{"compound": "2H-YCuO2", "space_group": "P63/mmc", "method": "PET-OMAD-S (machine-learned potential)", "GH [GPa]": 54.94, "Young's modulus E in the Hill approximation [GPa]": 143.6, "stiffness matrix element C11 [GPa]": 195.5, "stiffness matrix element C12 [GPa]": 57.74, "stiffness matrix element C13 [GPa]": 89.21, "stiffness matrix element C33 [GPa]": 284.6}
{"compound": "zincblende CdTe", "space_group": "F-43m", "system": "+1.5% biaxial strain parallel to (001)", "method": "DFT-LDA", "calculated E_gap [eV]": 0.54, "experiment": "unstrained CdTe (F-43m): band gap 1.47 eV (direct)"}
{"compound": "NbWMo2", "space_group": "Cmmm", "method": "DFT (PBEsol)", "remark": "without LO-TO splitting", "highest phonon wavenumber at q = 0 (without LO–TO splitting) [cm^-1]": 253}
{"compound": "zvyagintsevite (Pd3Pb)", "method": "PBEsol+SOC", "average band velocity magnitude at EF [10⁵ m/s]": 1.975}
{"compound": "Ta", "space_group": "Im-3m", "system": "+1% biaxial strain in the (001) plane", "method": "DFT (PBEsol)", "bulk resistivity × MFP, basal plane [10⁻¹⁶ Ω m²]": 4.241, "bulk resistivity × MFP, c direction [10⁻¹⁶ Ω m²]": 4.019, "strain energy Es [meV atom⁻¹]": 2.734, "mean biaxial stress (tension positive) [GPa]": 2.351}
{"compound": "SrSi", "space_group": "Cmcm", "method": "PET-OMAD-S (machine-learned potential)", "atomic volume [A^3/atom]": 26.7, "experiment": "volume 27.64 Å³/atom (diffraction)"}
{"compound": "HfTiB4", "space_group": "Pmmm", "method": "PET-OMAD-S (machine-learned potential)", "transverse elastic wave velocity in the polycrystal [km/s]": 5.209, "Debye temperature from elastic wave velocities [K]": 814.7}
{"compound": "zinc-blende ZnSe", "space_group": "F-43m", "system": "+1% uniaxial strain along [111]", "method": "DFT (PBEsol)", "unit-cell parameter a [Å]": 5.640, "ρ [g cm⁻³]": 5.346, "mean NN distance [Å]": 2.440, "minimum first-shell coordination distance d_min of Se [Å]": 2.440, "longest center-to-vertex distance in the Se coordination polyhedron [Å]": 2.448, "mean transverse normal strain [%]": -0.247, "experiment": "unstrained ZnSe (F-43m): a = 5.67 Å (298 K), density 5.27 g/cm³ (300 K)"}
{"compound": "InAlN2", "space_group": "R3m", "method": "DFT (PBEsol)", "bulk modulus K [GPa]": 162}
{"compound": "TiTa2C3", "space_group": "I4/mmm", "method": "PET-OMat-S (machine-learned potential)", "atomic volume [A^3/atom]": 10.9}
{"compound": "BaLi5", "space_group": "P6/mmm", "method": "DFT (PBEsol)", "remark": "without LO-TO splitting", "highest phonon wavenumber at q = 0 (without LO–TO splitting) [cm^-1]": 326}
{"compound": "Pt2Ga3", "space_group": "P-3m1", "system": "+1.5% (0001) biaxial strain, out-of-plane dimension fixed", "method": "DFT (PBEsol)", "phonon resistivity ρph perpendicular to c at T = 300 K [micro-ohm cm]": 15.15, "ρc (phonon-limited, 300 K) [micro-ohm cm]": 27.67, "electron-phonon coupling parameter": 0.395, "electronic mean free path at T = 300 K [nm]": 10.36}
{"compound": "spinel Mg2SiO4", "system": "at p = 2.5 GPa", "method": "revTPSS", "average electron effective mass [m₀]": 0.37}
{"compound": "GaAlP2", "space_group": "P3m1", "system": "-2% biaxial strain parallel to (0001)", "method": "r2SCAN meta-GGA", "strain energy Es [meV atom⁻¹]": 11.20, "mean biaxial stress (tension positive) [GPa]": -4.449}
{"compound": "Pt2Si", "space_group": "I4/mmm", "method": "DFT (PBEsol)", "phonon resistivity ρph perpendicular to c at T = 300 K [micro-ohm cm]": 4.698, "ρc (phonon-limited, 300 K) [micro-ohm cm]": 3.502, "electron-phonon coupling parameter": 0.262, "electronic mean free path at T = 300 K [nm]": 35.88, "experiment": "Pt2Si (I4/mmm): resistivity 35.2 μΩ cm (film, 295 K, four-point probe)"}
{"compound": "antifluorite K2Te", "method": "DFT (PBEsol)", "remark": "without LO-TO splitting", "highest phonon wavenumber at q = 0 (without LO–TO splitting) [cm^-1]": 111}
{"compound": "TiNbB", "space_group": "P3m1", "method": "r2SCAN meta-GGA", "stiffness matrix element C13 [GPa]": 68.49, "stiffness matrix element C33 [GPa]": 230.1, "stiffness matrix element C44 [GPa]": 46.32, "orientationally averaged unscreened plasma frequency [eV]": 3.420, "ħω_p,ab [eV]": 3.930, "⟨ρλ⟩ (orientational average) [10⁻¹⁶ Ω m²]": 13.90}
{"compound": "AlB2-type HfB2", "space_group": "P6/mmm", "method": "WC", "near-Fermi-level density of states (DOS, window half-width ≈ 0.4 eV) [states/eV per atom]": 0.093}
{"compound": "ScSe", "space_group": "P63/mmc", "system": "on the lattice of ScTe", "method": "optB88-vdW", "calculated E_gap [eV]": 0.00}
{"compound": "B3N2P", "space_group": "Imm2", "method": "DFT (PBEsol)", "transverse elastic wave velocity in the polycrystal [km/s]": 8.720, "Debye temperature from elastic wave velocities [K]": 1447}
{"compound": "cubic Laves phase YAl2", "method": "r2SCAN meta-GGA", "atomic volume [A^3/atom]": 20.2}
{"compound": "rock-salt ScS", "space_group": "Fm-3m", "system": "+1% biaxial strain in the (111) plane", "method": "DFT (PBEsol)", "near-Fermi-level density of states (DOS, window half-width ≈ 0.2 eV) [states/eV per atom]": 0.509, "average band velocity magnitude at EF [10⁵ m/s]": 7.445, "orientationally averaged unscreened plasma frequency [eV]": 6.698, "ħω_p,ab [eV]": 6.683, "free-carrier plasma energy in the c direction [eV]": 6.728, "⟨ρλ⟩ (orientational average) [10⁻¹⁶ Ω m²]": 8.672}
{"compound": "SnGeSSe", "space_group": "R3m", "method": "optB88-vdW", "average electron effective mass [m₀]": 0.18}
{"compound": "MgZnO2", "space_group": "R-3m", "system": "-0.8% uniaxial strain along [1-100]", "method": "rigid-ion Morse (force field)", "atomic volume [A^3/atom]": 9.2}